## Ga1 In1 O6 Te1 (P-31c, no. 163), (0001) surface
r2SCAN results
E_surf: 1.28 J/m^2

## Al2 O5 Sn1 (Cmcm, no. 63)
r2SCAN results
modulus of rigidity: 86 GPa
E: 223 GPa

## Sr3CuZn2Si3 (Cmcm), (312) surface
r2SCAN results
E_surf: 0.90 J/m^2

## ordered Cd0.75Zn0.25O (Pmn21, no. 31)
HSE06 results
calculated direct band gap: 1.31 eV
measured: Cd0.75Zn0.25O (alloy, Fm-3m): optical gap = 2.8 eV

## Cs2Ag (P42/mnm)
r2SCAN results
modulus of rigidity: 2 GPa
E: 4 GPa

## BeWO4 (F-43m)
G₀W₀@r²SCAN results
lowest direct QP gap from one-shot GW starting from r2SCAN: 7.95 eV
smallest vertical gap minus band gap by single-shot GW on r2SCAN orbitals: 0.00 eV

## O6 Pb1 Sb1 Ta1 (P312, no. 149), (0001) surface
r2SCAN results
remark: may be polar
E_surf: 1.29 J/m^2

## ordered Mg0.125Zn0.875O (Cm, no. 8)
r2SCAN results
high-frequency dielectric constant ε∞ (r2SCAN): 4.06

## TiNbMo (P3m1), (01-11) surface
r2SCAN results
E_surf: 2.35 J/m^2

## potassium sulfhydrate (KSH) (P21/m, no. 11), (1 1 -1) surface
r2SCAN results
E_surf: 0.14 J/m^2

## Mg3 Te12 Tl1 Zn8 (P1, no. 1)
HSEsol results
calculated band gap with SOC: 0.79 eV
ρ_calc: 5.36 g cm⁻³
signed distance to the hull of all other phases (positive above): 45 meV atom⁻¹

## AgMgZnAlTe4 (Pc)
r²SCAN+rVV10 results
cell volume per atom: 30.5 Å3/atom

## Bi2 Se1 Sr4 (I-42d, no. 122)
r2SCAN results
bulk elastic modulus: 31 GPa

## Al1 Fe2 Ga1 La4 O12 (R32, no. 155)
HSE06 results
formation energy per atom: -2.92 eV per atom

## Ba3HgTe2Se2 (C2/m)
r²SCAN+rVV10 results
calculated direct band gap: 2.12 eV

## Cd1 Fe1 Pd3 (Cmmm, no. 65)
r2SCAN results
remark: the magnetic order is undecided
maximum local moment m_max: 3.39 Bohr magnetons
saturation magnetization: 0.59 T
magnitude of the spin polarisation P at the Fermi energy: 52 %
E(lowest non-FM order) − E(FM): 1 meV per magnetic atom

## quaternary Heusler TiFeCoAl, (1 1 0) surface, no spin
r2SCAN results
work function: 4.54 eV

## Co2 Na1 Nd2 Si2 (I4/mmm, no. 139)
r²SCAN+rVV10 results
remark: 4f moments left out; the magnetic order is undecided
maximum local moment m_max: 0.59 Bohr magnetons
saturation magnetization: 0.09 T
magnitude of the spin polarisation P at the Fermi energy: 5 %
E(lowest non-FM order) − E(FM): 0.0 meV per magnetic atom

## titanium(IV) oxide (TiO2) (Pbcn, no. 60)
r2SCAN results
m*e along the lightest axis: 0.87 m_0
electron effective mass in the heaviest direction: 10.11 m_0
energy separation to the next conduction band at the CBM: 0.07 eV
smallest vertical gap to the next band up among states near the conduction band edge: 0.00 eV
energy separation between the CBM and the opposite-spin conduction band edge: 0.00 eV
minimum eigenvalue of the hole effective-mass tensor: 2.31 m_0
measured: TiO2 (anatase, I41/amd): electron mass = 1 m_e (approximate), hole mass = 0.8 m_e

## Cu2 K1 Sb1 (C2/m, no. 12)
vdW-DF3-opt2 results
ρ_calc: 4.51 g cm⁻³
density of states at the Fermi level: 0.352 per eV per atom

## yttrium dialuminide (YAl2) (P63/mmc, no. 194)
r2SCAN results
formation energy per atom: -0.57 eV per atom
measured: YAl2 (Fd-3m): formation enthalpy = -151 kJ/mol (298 K)

## Bi1 Ir1 Pd2 Sb1 Te1 (Pnma, no. 62)
PBEsol results
modulus of rigidity: 30 GPa
E: 84 GPa

## Cu1 Sb1 Y1 (P-6m2, no. 187), (10-17) surface
r2SCAN results
E_surf: 0.97 J/m^2

## Cd2 Ge1 Mg1 Te4 (I-4, no. 82)
r2SCAN results
formation energy per atom: -0.46 eV per atom